{"compound": "Ga2AlN3 (gallium aluminum nitride)", "space_group": "P3m1", "system": "+1.5% biaxial strain in the (0001) plane", "method": "MACE-MPA-0+D3(BJ) (machine-learned potential)", "volume per atom [Å3/atom]": 11}
{"compound": "GaInNAs", "space_group": "R3m", "method": "PBEsol", "remark": "doubtful: the k-mesh, or the interpolation on it, may be too coarse", "D(E) averaged from about 0.2 eV below to about 0.2 eV above E_F [states/eV per atom]": 0.112}
{"compound": "LiHFePO5", "space_group": "P-1", "system": "no spin", "method": "mBJ", "remark": "doubtful: the gap is so narrow that the bands may be crossed or inverted", "calculated smallest direct gap [eV]": 0.104}
{"compound": "Hf2ZrCr2N5", "space_group": "R3m", "system": "+0.5% biaxial strain in the (0001) plane", "method": "PBEsol", "calculated energy gap [eV]": 0.0}
{"compound": "Ti3VO8", "space_group": "P-4m2", "system": "+3% uniaxial strain along [001]", "method": "LDA", "total magnetic moment per atom [μB/atom]": 0.1}
{"compound": "Sn3HfS7Se", "system": "two-dimensional crystal", "method": "HSE03", "EA [eV]": 5.8}
{"compound": "lanthanum lutetium oxide", "space_group": "P3m1", "system": "-0.8% biaxial strain in the (0001) plane", "method": "PBEsol", "lowest zone-center optical phonon frequency (negative if imaginary) [cm-1]": 100.2}
{"compound": "AsSbSTe2", "system": "two-dimensional crystal", "method": "PBE", "remark": "doubtful", "ionization potential [eV]": 4.7}
{"compound": "B82 InNi2", "system": "at 4.5 GPa", "method": "PET-OMat-S (machine-learned potential)", "volume per atom [Å3/atom]": 14, "measured": "InNi2 (P63/mmc) at ambient pressure: volume 13.56 Å³/atom (diffraction)"}
{"compound": "intermetallic Co2PdFe", "space_group": "P21/m", "system": "-2.25% biaxial strain in the (001) plane", "method": "MACE-MPA-0 (machine-learned potential)", "volume per atom [Å3/atom]": 12}
{"compound": "Ca2Fe6P5 (calcium iron phosphide)", "space_group": "I4/mmm", "method": "PBE", "maximum local spin moment [μB]": 0.450}
{"compound": "cobalt(II) chloride", "space_group": "C2/m", "system": "on the lattice of MnCl2", "method": "optB88-vdW", "maximum local spin moment [μB]": 2.496, "measured": "unstrained CoCl2 (rhombohedral, R-3m): ordered moment 3.1 μB (for Co, neutron diffraction)"}